First-principles data

DFT (r2SCAN) predicts that La2 Mg1 Sb2 in I4/mmm, tetragonal has a magnetic moment of 0.00 μB/atom.
r2SCAN+rVV10 predicts that the (100) facet of luzonite-type In0.25Ga0.75P has a surface energy of 1.23 J/m2.
DFT (r2SCAN) gives Hf2 N1 Zr1 in Cmmm, orthorhombic a density of 10.88 g/cm³, an energy above competing phases of 6 meV/atom, a cohesive energy of 6.88 eV/atom and a states at Fermi level of 0.40 per eV per atom.
r2SCAN+D4 gives As1 Sb3 Te6 in Cm, monoclinic a barrier to sliding of 2.23 meV/Å² and a barrier to sliding, at the harder gap if there are two of 2.23 meV/Å².
DFT (r2SCAN) predicts that Hf3Tc2Ni in P4/mmm has a magnetic moment of 0.00 μB/atom.
r2SCAN+rVV10 predicts that As1 Cd32 Te31 in P-43m, cubic (NSP calculation) has a volume of 34.4 Å³/atom.
r2SCAN+rVV10 predicts that Bi5 Br1 Sr8 in I-4, tetragonal has a volume of 36.6 Å³/atom.
r2SCAN+rVV10 gives the (001) surface of MgHg4Te5 in I-4m2 a semilocal electron affinity of 4.69 eV and a semilocal ionisation energy of 4.89 eV.
DFT (r2SCAN) predicts that LaV3O9 in C2221 has a bulk modulus of 39 GPa.
hybrid DFT (HSE06) gives BaC2O2N4·3H2O in Pnma a theoretical band gap of 5.96 eV.
DFT (r2SCAN) gives Y2Zr3Ge4 in Pnma a bulk modulus of 105 GPa.
DFT (r2SCAN) predicts that the (103) facet of Cu2 Dy1 Ge2 in I4/mmm, tetragonal has a work function of 4.16 eV.
hybrid DFT (HSE06) gives 10H-ZnS in P63mc a formation energy of -0.97 eV/atom. Experimentally, ZnS (F-43m) has a formation enthalpy of -206.1 kJ/mol.
DFT (r2SCAN) predicts that Dy1 Ga5 Ni1 in P4/mmm, tetragonal (elements: metals) has an energy of the cheapest swap of two unlike atoms of 1.85 eV.
DD-r2SCANH with spin-orbit coupling gives Cu4 Mo5 O17 in P-1, triclinic an excess of the least direct gap over the band gap by DD-r2SCANH of 0.02 eV.
r2SCAN+U predicts that Ca7 Ni12 O32 Re1 in Cm, monoclinic (remark: the magnetic order is undecided) has a magnetic moment of 0.10 μB/atom.
r2SCAN+rVV10 gives the (111) facet of As7 In32 P24 Pt1 in Cmm2, orthorhombic a surface energy of 0.80 J/m2.
DFT (r2SCAN) predicts that Ba4 Rh1 in Cmce, orthorhombic has a bulk modulus of 11 GPa.
DFT (r2SCAN) predicts that Ca3GaO in Pm-3m has a largest atomic moment of 0.22 μB, a magnetisation of 0.00 T, a size of the spin polarisation at Fermi level of 0.00 % and a lead of parallel spins over the best other order of -12 meV per magnetic atom.
r2SCAN+rVV10 gives Ge3 Sc1 Te6 in P2_1/m, monoclinic an exfoliation energy of 24.8 meV/Å² and an exfoliation energy without the dispersion term of 7.94 meV/Å².
the RPA on parting layers (on PBEsol's orbitals, with r2SCAN+rVV10's spacing and relaxation) predicts that magnesium tellurite molybdate in P2_12_12, orthorhombic has an exfoliation energy by the RPA of 23.8 meV/Å².
r2SCAN+rVV10 predicts that the (001) facet of Ge1 Lu2 Te1 in I4_1/amd, tetragonal has a work function of 4.06 eV.
DFT (r2SCAN) gives Mn3O4 in I41/amd a gain of a non-collinear order over the lowest collinear one of 0.6 meV per magnetic atom, a gain of a non-collinear order with the crystal held of 2.3 meV per magnetic atom, a gain of a non-coplanar order over the lowest flat or collinear one of 0.5 meV per magnetic atom, a gain of the lowest order found, collinear or not, over the try's own of 0.6 meV per magnetic atom, an angle between the nearest spins that lie on no one line of 175 ° and a net moment per magnetic atom with spins free to turn of 0.00 μB.
DFT (r2SCAN) predicts that Ir2 La5 in C2/c, monoclinic has a bulk modulus of 45 GPa.